DFT results

Within DFT (LDA), monoclinic Hg4TeSO8 (P2) is found to have a calculated energy band gap of 1.05 eV. CaRu2S6 (P-31m) was studied in SOGGA, where its calculated energy band gap equals 0.00 eV. Within hybrid DFT (HSE06), tetragonal Ta5WRu4 (P4/mmm) is found to have a calculated energy band gap of 0.00 eV. Within optB88-vdW, the (010) surface of LiAlSe2 (Pna21) (16.5 Å film) is found to have a calculated energy band gap of 3.13 eV. Measurements on bulk LiAlSe2 (Pna21) find a band gap of 3.6 eV (powder, optical band gap). VRh3Ga2 (P4/mmm) was studied in HSE12s, where its calculated energy band gap equals 0.00 eV. Within hybrid DFT (HSE06), RbLiTeCl6 (P312) is found to have a calculated energy band gap of 3.93 eV. tetragonal PdCoSn4 (P4/mmm) was studied in DFT (r2SCAN), where its calculated energy band gap equals 0.00 eV. monoclinic SrSnS2 (Cm) was studied in DFT (r2SCAN), where its calculated energy band gap equals 0.67 eV. The (10-10) surface of Mg3PdAl3Ge2 (P-62m) (11.7 Å film) was studied in hybrid DFT (HSE06), where its calculated energy band gap equals 0.00 eV. monoclinic CuInGeSe4 (C2) was studied in GW (G0W0@HSE06), where its calculated energy band gap equals 1.95 eV. As measured, CuInGeSe4 (tetragonal) has a band gap of 1.26 eV. Within DFT-PBEsol, the tetragonal Hf3Zr2C5 (110) surface (I4/mmm) (4.6 Å film) is found to have a calculated energy band gap of 0.00 eV. Within hybrid DFT (HSE06), SrVCoP2 (I-4m2) is found to have a calculated energy band gap of 0.00 eV.